First-principles data

We ran LDA on KP6 (space group Pm-3m, #221) and found that its volume is 27.8 Å³/atom.
When MoPO5 (space group C2/c) (at 4 GPa) is calculated with PBEsol, the volume is 11.6 Å³/atom. In experiments on MoPO5 (Cc) at ambient pressure, the volume is 12.23 Å³/atom (300 K, diffraction).
When HfZr7C4N (space group R3m, #160) is calculated with r2SCAN, the volume is 15.7 Å³/atom.
When MgCr5Se8 (space group F-43m, #216) is calculated with PBEsol, the volume is 20.8 Å³/atom.